Simulation summary

TlCdRhI6 (P312); rMS-RPBEl; volume: 42.9 Å³/atom
SrScAgSe3 (Cmcm); DFT-HSE06; volume: 24.1 Å³/atom
La4AsTe3 (Cmmm); DFT-PBEsol; volume: 31.6 Å³/atom
HfPt (P4/nmm); DFT-PBEsol; volume: 18.4 Å³/atom; vs expt.: HfPt (Pm-3m): volume = 16.85 Å³/atom (diffraction)
PtNiGe2Si2 (R-3m), +2.4% uniaxial strain along [0001]; HISS; volume: 15.4 Å³/atom
Bi2O2S (Pnnm); DFT (LDA); volume: 17.3 Å³/atom
rock-salt GaTe (Fm-3m), -3% uniaxial strain along [111]; DFT (LDA); volume: 24.0 Å³/atom; vs expt.: unstrained GaTe (C2/m): volume = 29.94 Å³/atom (diffraction)
ZrGe2CuN (P4/mmm); mBEEF; volume: 15.4 Å³/atom
AgTe2S (Cm); DFT-PBEsol; volume: 24.8 Å³/atom
ZnAl2SnSb4 (I-42m); DFT-PBEsol; volume: 30.1 Å³/atom
In3Al2AsSb4 (R3m); r²SCAN+SOC; volume: 31.4 Å³/atom
Ru2NiGa3 (P4/mmm); DFT-PBEsol; volume: 12.9 Å³/atom
Cr4N (Cmmm); DFT-PBEsol (remark: doubtful: it relaxed to a cell whose proportions differ from the given one's by over 8%); volume: 10.2 Å³/atom
BiSc3S2Te4 (R3m); rVV10; volume: 28.9 Å³/atom
RhPtAl2 (Cmmm); DFT-r2SCAN; volume: 13.8 Å³/atom
SrLaCu2P2 (P-3m1); DFT-r2SCAN; volume: 20.4 Å³/atom
AlV3O6 (R3); DFT-HSE06 (remark: not the ground state); volume: 9.7 Å³/atom
SbGa3N3As (Cm); r²SCAN+SOC; volume: 15.1 Å³/atom
trigonal Se (P3121); HSE06+D3(BJ); volume: 25.1 Å³/atom; vs expt.: volume = 26.10 Å³/atom (diffraction)
Cu4HgO5 (I4/m); DFT-PBEsol; volume: 10.3 Å³/atom
RaGa2H6 (R3m); r²SCAN+SOC; volume: 17.7 Å³/atom
SrScIr4 (F-43m); DFT-r2SCAN; volume: 17.8 Å³/atom
SiO2 (P21/c), -2.4% biaxial strain in the (001) plane; DFT-PBEsol; volume: 14.3 Å³/atom; vs expt.: unstrained SiO2 (P3221): volume = 12.56 Å³/atom (298 K, diffraction)
WC-type NbN (P-6m2), -1% uniaxial strain along [11-20]; DFT-HSE06; volume: 10.6 Å³/atom; vs expt.: unstrained NbN (P-6m2): volume = 10.44 Å³/atom (diffraction)